DFT results

| crystal | space group | case | theory | remark | result | experiment |
|---|---|---|---|---|---|---|
| PtPd3Ni4Si8 | Pm, #6 | Co substitutional on Ni (CoNi) (10-fold site), 1 of 8 replaced | r2SCAN meta-GGA | - | density of states within about 0.4 eV of the Fermi energy 0.260 states/eV per atom | - |
| V2Pt3 | I4/mmm, #139 | - | HSE06 hybrid DFT | - | density of states within about 0.4 eV of the Fermi energy 0.512 states/eV per atom | - |
| Cd3Hg2ZnTe6 | P1 | - | HSE06 hybrid DFT | - | theoretical largest Eg near the Fermi energy 1.073 eV; theoretical E_gap (HOMO-LUMO) 1.073 eV | - |
| Hf5Se4 | I4/m | S substituting for Se, 1 in 12 | BEEF-vdW | - | density of states within about 0.4 eV of the Fermi energy 0.508 states/eV per atom | - |
| Pd2NiAu | R-3m, #166 | - | SCAN+rVV10 | - | magnetization M 0.41 Bohr magnetons per atom | - |
| AgZn4 | I4/m, #87 | (110) slab, t_film = 4.3 Å | DFT (PBEsol) | - | E_surf 1.14 J m-2 | - |
| ZnGeN2 | I-42d, #122 | (110) slab, t_film = 4.8 Å | SOGGA | doubtful: it includes the strain energy of another functional's geometry | E_surf 1.93 J m-2 | - |
| MnNiF6 | R-3, #148 | - | HSE06 hybrid DFT | - | theoretical largest Eg near the Fermi energy 3.563 eV; theoretical E_gap (HOMO-LUMO) 3.563 eV; maximum site-projected spin moment 2.944 Bohr magnetons | - |
| Pd2As | Cc, #9 | neutral Pd-on-As antisite (PdAs) (8-fold site), simulation box of 36 atoms | r2SCAN meta-GGA | - | density of states within about 0.4 eV of the Fermi energy 0.446 states/eV per atom | - |
| NdAl2Ge2 | P-3m1, #164 | (11-20) slab, t_film = 4.2 Å | PBEsol+SOC | - | E_surf 1.01 J m-2 | - |
| BaMg2Ag4Zn | R-3m, #166 | (11-20) slab, t_film = 11.5 Å | HSE06 hybrid DFT | doubtful: it includes the strain energy of another functional's geometry | E_surf 0.65 J m-2 | - |
| LaCuS2 | P21/c | - | r2SCAN meta-GGA | - | unit-cell edge length a 6.619 Å; lattice constant b 7.310 Å; cell parameter along the c axis 6.930 Å | a = 6.619, b = 7.31, c = 6.926 Å (diffraction, on the paper's own axes) |
| TiMnRh2 | P4/mmm, #123 | - | DFT-LDA | - | density of states within about 0.2 eV of the Fermi energy 0.438 states/eV per atom; Fermi-surface average of vF 2.786 10⁵ m/s; electron spin polarization in an energy window around EF 5.10 %; maximum site-projected spin moment 3.672 Bohr magnetons | - |
| ScAl5N6 | P31m, #157 | neutral O interstitial (O_i), 36-atom supercell, referenced to the pure elements | SCAN | doubtful: it includes the strain energy of another functional's geometry | formation energy 0.75 eV | - |
| IrGe4 | P3121 | Bi substituting for Ir, 1 in 6 | r2SCAN meta-GGA | - | density of states within about 0.4 eV of the Fermi energy 0.277 states/eV per atom | - |
| CsNaC2 | Pbcm, #57 | Si substitutional on C (SiC) (5-fold site), 1 of 16 replaced | HSE06 hybrid DFT | doubtful: it includes the strain energy of another functional's geometry | ΔE_sub 1.42 eV | - |